constrained RPA (on r2SCAN's bands without spin) gives bilayer Ruddlesden-Popper Sr3Mo2O7 a Hund's coupling J in the frontier d bands by constrained RPA of 0.30 eV, a ratio of the cost of moving an electron between two ions to its orbitals' spread by hopping of 0.76, a ratio U/W of the frontier d bands by constrained RPA of 0.85 and a repulsion U in the frontier d bands by constrained RPA of 3.2 eV.
r2SCAN gives K2VO(SeO4)2 (space group Cc) (remark: the magnetic order is undecided) a largest atomic moment of 0.72 μB, a magnetisation of 0.06 T and a lead of parallel spins over the best other order of 0.0 meV per magnetic atom.
r2SCAN predicts that WGaSi (space group P6_122) has a formation energy of -0.11 eV/atom.
vdW-DF3-opt2 gives perovskite CaMoO3 a density of 5.22 g/cm³, an energy above competing phases of 45 meV/atom and a states at Fermi level of 0.55 per eV per atom. In the lab, it shows a density of 5.171 g/cm³ (perovskite type, X-ray cell volume).
vdW-DF3-opt2 gives rock-salt tin selenide a formation energy of -0.46 eV/atom. Experiment gives SnSe (Pnma) a formation enthalpy of -88.7 kJ/mol (298.15 K).
r2SCAN predicts that MnIr3(10-10) surface (space group P6_3/mmc) has a work function of 4.91 eV.
r2SCAN+rVV10 predicts that K3AlSb2 (space group Ibam) has a calculated band gap of 1.24 eV.
r2SCAN+rVV10 predicts that HgZn2O3 (space group Cc) has a magnetic moment of 0.00 μB/atom.
r2SCAN predicts that Sc4PdPt (space group Pmc2_1) has a formation energy of -0.85 eV/atom.
a test of r2SCAN+U's magnetic order (no splitting calculated) predicts that CeReCl7 (space group P42/mmc) (remark: not an altermagnet) has a mean altermagnetic splitting in HSE06 of 0.000 eV.
r2SCAN predicts that CoIr (space group P-6m2) has a bulk modulus of 287 GPa.
r2SCAN gives HfZr3C2 (space group R-3m) (spin-paired calculation) a formation energy of -0.72 eV/atom.
r2SCAN+U predicts that LiMo2O4 (space group Imma) has a shear modulus of 40 GPa and a Young's modulus of 105 GPa.
r2SCAN predicts that CuAuGa2Al2 (space group R-3m) has a magnetic moment of 0.00 μB/atom.
G0W0@r2SCAN predicts that Cs3RbPb2Sn2 (space group C2) (start: r²SCAN) has a least direct gap by G0W0 from r2SCAN of 1.72 eV and an excess of the least direct gap over the band gap by G0W0 from r2SCAN of 0.19 eV.
r2SCAN predicts that BaMg2Te3 (space group Cc) has a volume of 36.2 Å³/atom.
r2SCAN gives CaAg2WS4 (space group P3) a magnetic moment of 0.00 μB/atom.
r2SCAN+U gives ZnPtCrO3 (space group Cm) a volume of 11.3 Å³/atom.
r2SCAN+rVV10 gives PtGeF8 (space group Pc) (no spin) a density of 5.85 g/cm³ and a cohesive energy of 3.74 eV/atom.
r2SCAN predicts that Y3VPd12 (space group Im-3m) has a bulk modulus of 144 GPa.
r2SCAN predicts that β-Ti3Au (space group Pm-3n) has a volume of 16.5 Å³/atom. In the lab, Ti3Au (Pm-3n) shows a volume of 16.54 Å³/atom (diffraction).
r2SCAN+DMFT at 600 K with a fixed double counting predicts that Co3Si5 (space group I4/m) has a magnetic ions' share of the states at the poorer edge of the gap by DMFT, taken as 0 if there is no gap or a wide band sets it of 0.00 %.
HSE06 predicts that FrAcPo2 (space group Fm-3m) has a calculated least direct gap of 1.24 eV and a calculated band gap with spin-orbit coupling of 0.62 eV.
r2SCAN gives CrB-type vanadium monoboride (space group Cmcm) a calculated band gap of 0.00 eV. When it is measured, the band gap is 0 eV (metallic, no gap).